Calculated properties

With SG4, we obtain for HgMg2Te3 (Imm2) a speed of sound (shear waves, polycrystal) of 1.501 km s⁻¹ and a Debye temperature (elastic) of 155.8 K.
With r²SCANh, we obtain for BaTiSn2O6 (P4mm) (on the lattice of BaZrSn2O6) a computed E_g of 2.82 eV.
With DFT (r2SCAN), we obtain for VNi2Ge (P2_1/m) a D(E) averaged from about 0.2 eV below to about 0.2 eV above E_F of 0.675 states/eV per atom.
With DFT (PBEsol), we obtain for NaFeS2 (I-42d) a formation energy of -0.68 eV/atom.
Calculations on GeF4 (tetrafluorogermane) (C2/c) with r²SCAN+D3(BJ) yield a ρ of 3.541 g/cc, a nearest-neighbor distance averaged over all atoms of 1.691 Å, an angle between the a and c axes of the conventional cell of 117.0 ° and a mean distance d_avg of the 4 nearest atoms from the Ge site of 1.691 Å. Experiment gives GeF4 (phase not stated) a density of 3.148 g/cm³ (78 K).
Calculations on Sc2BiSbS6 (Cm) (on the lattice of Sc2BiSbSe6) with TASK yield a computed E_g of 2.14 eV.
Calculations on wurtzite ZnTe (P63mc) (-2.4% biaxial strain in the (10-10) plane, other dimensions held) with DFT (LDA) yield a harmonic mean of the directional hole effective masses of 0.219 m₀. Experiment gives unstrained ZnTe (zinc blende, F-43m) a hole mass of 0.6 m_e (single value).
With vdW-DF-cx, we obtain for As2SSe2 (C2/m) (P = 1 GPa) a harmonic mean of the directional hole effective masses of 0.319 m₀.
Calculations on In3GaTeS3 (Pm) with DFT (r2SCAN) yield a CBM effective mass of 0.37 m₀.
With DFT (PBEsol), we obtain for Gd6TaO12 (R-3) a volume per atom of 13.8 Å^3/atom.
With DFT (PBEsol), we obtain for TaNiAgAl (F-43m) a formation energy of 0.01 eV/atom.
With rVV10, we obtain for C7H7NO2Te4 (P2_1/c) a CBM effective mass of 3.77 m₀.
With OFR2, we obtain for SnZn4Se5 (I4/mmm) a D(E) averaged from about 0.2 eV below to about 0.2 eV above E_F of 0.195 states/eV per atom.
Calculations on Cu8Ge (I4/mmm) (P = 5 GPa) with DFT (PBEsol) yield a D(E) averaged from about 0.2 eV below to about 0.2 eV above E_F of 0.285 states/eV per atom.
Calculations on Mn3Al5 (Cmmm) (under biaxial strain of -1.5% in the (001) plane) with DFT (r2SCAN) yield a D(E) averaged from about 0.4 eV below to about 0.4 eV above E_F of 0.368 states/eV per atom and a maximum local spin moment of 2.964 μ_B.
Calculations on Ta3Ru (P4/mmm) (under biaxial strain of +1.5% in the (001) plane) with AM05 yield a D(E) averaged from about 0.2 eV below to about 0.2 eV above E_F of 0.453 states/eV per atom and an average Fermi velocity of 5.361 10⁵ m/s.
With hybrid DFT (HSE06), we obtain for CeP5 (P21/m) a computed E_g of 0.00 eV.
Calculations on CsAlCl2Br2 (R3m) with DFT (PBEsol) yield a volume per atom of 29.7 Å^3/atom.
Calculations on Y5HfN6 (C2/m) with AM05 yield a D(E) averaged from about 0.4 eV below to about 0.4 eV above E_F of 0.123 states/eV per atom.
With PET-MAD-S 1.6+D3(BJ) (machine-learned potential), we obtain for ZrSnS2Se2 (P3m1) (under biaxial strain of -1.2% in the (0001) plane) a volume per atom of 24.0 Å^3/atom.
With WC, we obtain for NaInHfF6 (P312) a volume per atom of 18.5 Å^3/atom.
Calculations on Cs4RbCuSb2 (R-3m) (+2% [1-100] uniaxial strain, lateral dimensions fixed) with DFT (r2SCAN) (remark: doubtful) yield a harmonic mean of the directional hole effective masses of 1.026 m₀.
With DFT (r2SCAN), we obtain for B2 strontium monoxide a volume per atom of 15.0 Å^3/atom. In experiments on SrO (Fm-3m), the volume is 17.01 Å³/atom (diffraction).
Calculations on YInOS2 (P4/nmm) with OFR2 yield a CBM effective mass of 0.98 m₀.